Experiment gives bulk ZnCdSe2 (alloy, F-43m) a band gap of 2.1 eV (experimental value quoted from Adachi's 2009 compilation). the (11-20) ZnCdSe2 surface [R3m] (slab thickness = 4.1 Å) was studied in DFT-PBEsol, where its calculated Eg equals 2.08 eV.
Within HISS, the (10-10) SnFe5 surface [P-3m1] (slab thickness = 7.1 Å) is found to have a calculated Eg of 0.00 eV.
The (10-10) surface of Ag5Al [P-62m] (17.1 Å film) was studied in DFT-HSE06, where its calculated Eg equals 0.00 eV.
the (110) Ni5Sc4Sr surface [P4/mmm] (slab thickness = 9.0 Å) was studied in DFT-HSE06, where its calculated Eg equals 0.00 eV.
In experiments on PdS2 (Pbca), the band gap is 0.7 eV. 1T-palladium disulfide was studied in HSE03, where its calculated Eg equals 0.00 eV.
Pt3Cu2 [P-3m1] was studied in DFT-r2SCAN, where its calculated Eg equals 0.00 eV.
LaFeF6 [Fm-3m] was studied in HSE12, where its calculated Eg equals 6.04 eV.
Within HSE12s, the (001) surface of PdAu3In2 [C2/m] (8.9 Å film) is found to have a calculated Eg of 0.00 eV.
Sn4Fe4Ru3OsZr4 [P-43m] was studied in DFT-HSE06, where its calculated Eg equals 1.16 eV.
Within DFT-PBEsol, BeSr3N2O [P4/mmm] is found to have a calculated Eg of 1.05 eV.
Within HSE12s, GdVO4 [I41/a] is found to have a calculated Eg of 4.68 eV.
the (10-10) RhKSe2 surface [P-3m1] (slab thickness = 9.9 Å) was studied in GW (G₀W₀@PBEsol), where its calculated Eg equals 1.07 eV.
Ta2Ti3NbMo10 [Amm2] was studied in r2SCAN+SOC, where its calculated Eg equals 0.00 eV.
the (010) Al3Cu2CoZrSc2 surface [Amm2] (slab thickness = 5.7 Å) was studied in DFT-HSE06, where its calculated Eg equals 0.00 eV.
The (11-20) surface of MgCd3STe3 [R3m] (11.2 Å film) was studied in DFT-HSE06, where its calculated Eg equals 2.26 eV.
A (010)-oriented film of CdPt2Ca2 (ca. 9 Å thick, outermost platinum exchanged for palladium) was studied in DFT-r2SCAN, where its calculated Eg equals 0.00 eV.
Within DFT-PBEsol, the (100) MnK2I5 surface [I4mm] (slab thickness = 8.3 Å) is found to have a calculated Eg of 0.61 eV.
Within DFT (LDA), AgOF [C2/m] is found to have a calculated Eg of 0.00 eV.
Within r2SCAN+SOC, the (001) Pd3Ta surface [Pmmn] (slab thickness = 4.8 Å) is found to have a calculated Eg of 0.00 eV.
the (100) PdFeP surface [P4/nmm] (slab thickness = 10.8 Å) was studied in DFT-r2SCAN, where its calculated Eg equals 0.00 eV.
Cu10PtAg [I4/mmm] was studied in DFT-PBEsol, where its calculated Eg equals 0.00 eV.
Within DFT-r2SCAN, the (100) Ni2KSb2P2 surface [Immm] (slab thickness = 6.3 Å) is found to have a calculated Eg of 0.00 eV.
Within DFT-HSE06, the (010) NpLi2Na2O5 surface [Cm] (slab thickness = 4.5 Å) is found to have a calculated Eg of 3.77 eV.
the (010) W2Nb surface [Cmmm] (slab thickness = 13.5 Å) was studied in SOGGA, where its calculated Eg equals 0.00 eV.